Calculated properties

| formula | space group | case | measured | method | remark | result |
|---|---|---|---|---|---|---|
| triclinic Cu2ZnSnS3Se | No. 1 | +2% uniaxial deformation along [010] | - | evGW@r²SCAN | - | calculated energy band gap 0.6 eV |
| ScClI2 | Cm | - | - | HSE06+D3(BJ) | - | Γ-point frequency of the computational cell's topmost phonon branch 436.3 cm⁻¹ |
| cubic LiMoOsAl | No. 216 | - | - | PET-MAD-S 1.6 (machine-learned potential) | - | V/N 14 Å3/atom |
| CdI2-type ZrTe2 | - | +3% uniaxial deformation along [11-20] | - | LDA | - | calculated energy band gap 0.0 eV |
| NiAs-type MgSe | No. 194 | - | MgSe (cubic): density 4.2 g/cm³ | r²SCAN | - | density 4.173 g/cc; ⟨dNN⟩ 2.739 Å; a-axis lattice constant 3.846 Å; c-axis lattice parameter 6.416 Å; minimum Mg–neighbor distance d_min 2.739 Å |
| trigonal TiMo3S6Te2 | No. 156 | - | - | r²SCAN+D3(BJ) | without LO-TO splitting | highest optical phonon frequency at Γ 448 cm⁻¹ |
| monoclinic PdSe2 | No. 14 | biaxially strained by +2% in the (001) plane | - | r²SCAN+rVV10 | - | lowest ω_opt(Γ) (< 0 if imaginary) 73.59 cm⁻¹ |
| La4Sb2S3 | P-3m1 | - | - | optB88-vdW | - | lowest ω_opt(Γ) (< 0 if imaginary) 29.96 cm⁻¹ |
| Sn2Ge5Si | P3m1 | +3% uniaxial strain along [0001] | - | HSE06 | - | calculated energy band gap 0.0 eV |
| tetragonal YScV2O8 | No. 82 | biaxially strained by -1.5% in the (001) plane | - | r²SCAN | - | lowest ω_opt(Γ) (< 0 if imaginary) 153.3 cm⁻¹; relative permittivity εr (electronic contribution, averaged over directions) 5.057; isotropically averaged refractive index n(λ → ∞) 2.249; birefringence Δn (ne − no) -0.125 |
| titanite-type CaGe2O5 | C2/c | -3% uniaxial strain along [010], other dimensions held | - | HSE06 | - | calculated energy band gap 5.0 eV |
| tetragonal Nb2IrPt5 | No. 139 | -3% uniaxial deformation along [100] | - | LDA | - | N(E) within ~0.2 eV of EF 0.960 states/eV per atom |
| WAlS4 | Cmmm | - | - | HSE06 | - | calculated energy band gap 0.0 eV |
| rhombohedral YCd2SbO6 | No. 146 | lattice fixed to that of YCd2BiO6 | - | PBEsol | without LO-TO splitting | highest optical phonon frequency at Γ 637 cm⁻¹ |
| ZnAl2O4 spinel | Fd-3m | -1% biaxial strain in the (110) plane | unstrained ZnAl2O4 (Fd-3m): static permittivity 8.5 (microwave dielectric measurement) | PBEsol | - | total (electronic + ionic) dielectric constant 9 |
| rhombohedral VSTe | No. 166 | - | - | PBEsol+SOC | - | N(E) within ~0.2 eV of EF 0.840 states/eV per atom; maximum atom-resolved spin moment 1.069 μB; magnitude of the largest atomic orbital magnetic moment 0.003 μB |